SrGa4Se7 (Pmn21); the Wannier-Mott model (on r2SCAN's masses and permittivity) (remark: by the Wannier-Mott model); calculated exciton binding energy included in the optical gap: 0.07 eV
Cu2SnSe2S (Cmc21); r²SCAN; crystal density: 5.44 g/cm^3; E_hull (compound itself excluded from the hull): 41 meV per atom; cohesive energy per atom: 3.52 eV/atom; N(EF): 0.01 per eV per atom
rhombohedral Ca2MnWO6 (R3, rhombohedral); HSE06; heat of formation: -2.60 eV/atom
monoclinic LiZnBO3 (Cc, monoclinic); HSE06; calculated Eg^dir: 5.98 eV
cubic ordered Hg0.125Cd0.875Te (F-43m, cubic); r2SCAN+rVV10; heat of formation: -0.47 eV/atom
Sr2NiWO6 (P21/c); HSE06; calculated energy band gap: 4.38 eV [experimental value: Sr2NiWO6 (I4/m): band gap 3.17 eV (powder, diffuse reflectance)]
Cs4AsH (Pmmm); HSE06; calculated energy band gap: 0.00 eV
MgCoGa (Imma); r²SCAN; net magnetic moment μ: 0.46 μ_B/atom
Ba2CuMn2F14 (C2/c), (001) surface; r2SCAN+U; IP: 7.03 eV
rhombohedral NaAcS2 (R-3m, rhombohedral); r2SCAN+rVV10; heat of formation: -2.10 eV/atom
(013)-oriented orthorhombic Y6BiSe4 surface (Cmcm, orthorhombic); r²SCAN; surface energy: 0.77 J m-2
tetragonal calcium diazenide (I4/mmm, tetragonal); r²SCAN; atomic volume: 12.9 A^3/atom
Cu5Cr2O10 (P-1); r2SCAN+U; atomic volume: 11.8 A^3/atom
(001)-oriented monoclinic Al4SiO8 surface (C2/m, monoclinic); r²SCAN; surface energy: 1.23 J m-2
AgHg2BSe4 (I-4); r2SCAN+rVV10 (remark: without spin-orbit coupling); calculated energy band gap: 0.10 eV
LaMn3Cr4O12 (Im-3); r2SCAN+U; atomic volume: 10.2 A^3/atom